Computed values

silver lithium fluoride (AgLi₂F₃) (Immm) (at 4.5 GPa) was studied in PET-OMAD-S+D3(BJ) (machine-learned potential), where its atomic volume equals 9.8 A^3/atom.

Within PBE, the Tm-Rh-Co compound Tm₆RhCo (Pmc2₁) is found to have an atomic volume of 25.0 A^3/atom.

Within SevenNet-0 (machine-learned potential), TaNbO5 (Pmc21) (-1.5% uniaxial strain along [100]) is found to have an atomic volume of 12.8 A^3/atom.

Pt₃NiGeSi₃ (Pm) (at 4 GPa) was studied in PBE, where its atomic volume equals 14.7 A^3/atom.

Within PET-OMat-S (machine-learned potential), alpha-Al₂O₃ (R3̄c) (at 12 GPa) is found to have an atomic volume of 8.3 A^3/atom. Experimentally, Al2O3 (R-3c) at ambient pressure has a volume of 8.50 Å³/atom (diffraction).

indium aluminum antimonide (InAlSb₂) (R3m) was studied in RPBE+D3, where its atomic volume equals 32.7 A^3/atom.

B20 CoSi was studied in PBE, where its atomic volume equals 10.9 A^3/atom.

In₃AlP₂As₂ (R3m) (+0.75% uniaxial strain along [1-100]) was studied in PBE, where its atomic volume equals 26.5 A^3/atom.

Within PET-OMat-S (machine-learned potential), W3TlO9 (P6mm) (-2.4% biaxial strain in the (10-10) plane) is found to have an atomic volume of 14.1 A^3/atom.

vanadium selenide (VSe) (Cmcm) was studied in PET-OMat-S (machine-learned potential) (remark: doubtful: it relaxed to a cell whose proportions differ from the given one's by over 8%), where its atomic volume equals 17.9 A^3/atom. As measured, VSe (P63/mmc) has a volume of 16.59 Å³/atom (diffraction).

Within PBEsol, vanadium indium nitride (V₃InN₄) (Pm3̄m) (remark: not the ground state) is found to have an atomic volume of 9.7 A^3/atom.

yttrium scandium indium nitride (YSc₂In₂N₅) (Imm2) (+0.8% biaxial strain in the (001) plane) was studied in PET-MAD-S 1.6 (machine-learned potential), where its atomic volume equals 12.6 A^3/atom.

the La-Ag-Pb compound La₅AgPb₃ (P6₃/mcm) (+2.4% biaxial strain in the (10-10) plane) was studied in MACE-MPA-0 (machine-learned potential), where its atomic volume equals 33.6 A^3/atom.

C54-TiSi₂ (-1% uniaxial strain along [001]) was studied in PET-OMat-S (machine-learned potential), where its atomic volume equals 14.1 A^3/atom. Experimentally, unstrained TiSi2 (Fddd) has a volume of 14.14 Å³/atom (diffraction).

Within PET-MAD-S 1.6 (machine-learned potential), gallium scandium aluminum oxide (GaScAl₂O₆) (R3) (-2% biaxial strain in the (0001) plane) is found to have an atomic volume of 9.2 A^3/atom.

Within PBE+D3(BJ), Ag₄AsF (R3̄m) (at 10 GPa) is found to have an atomic volume of 15.7 A^3/atom.